orthorhombic Ca1 S2 (Cmcm) | HSE06 | volume 24.7 Å^3/atom
RuCoNiAl3 (P4mm), -1% biaxial strain in the (110) plane | HSE06 | volume 11.9 Å^3/atom
rhombohedral ordered CdS₀.₂₅Te₀.₇₅ (R3m) | PET-OMAD-S (machine-learned potential) | volume 31.7 Å^3/atom
monoclinic Cu1 Ga1 O2 (C2/m) | LDA | volume 10.8 Å^3/atom; vs lab value: Cu1 Ga1 O2 (R-3m): volume 11.32 Å³/atom (diffraction)
tetragonal Ba4 Bi1 O1 P1 (I4mm) | r²SCAN+rVV10 | volume 34.6 Å^3/atom
orthorhombic O1 Ti2 (Pnnm) | r2SCAN | volume 12.0 Å^3/atom
LaScP2 (P4/mmm) | HSE12s | volume 23.6 Å^3/atom
Na2RuZnC6N6 (Fm-3m) | MACE-MPA-0 (machine-learned potential) | volume 18.9 Å^3/atom
tetragonal ordered Hf₀.₅Ti₀.₅Au (P4mm), at 2.5 GPa | PET-OMat-S (machine-learned potential) | volume 18.0 Å^3/atom
tetragonal Cs1 K1 Mg4 Rb2 Sb4 (I4mm) | PBEsol+D3(BJ) | volume 31.5 Å^3/atom
TiCuAl (Immm) | PBEsol | volume 14.3 Å^3/atom
rhombohedral As8 B2 Ga5 In1 (R3m) | HISS+SOC | volume 20.8 Å^3/atom
tetragonal As1 Cu1 In2 Se2 (I-4m2) | PBEsol+SOC | volume 25.4 Å^3/atom
orthorhombic Br4 Cu2 Li1 Na1 (I222) | HSE06 | volume 28.6 Å^3/atom
orthorhombic N2 Sc1 Y1 (Pmmm) | PBEsol | volume 12.8 Å^3/atom
triclinic As8 Ge4 Mg3 Zn1 (P1) | PET-OMat-S (machine-learned potential) | volume 25.1 Å^3/atom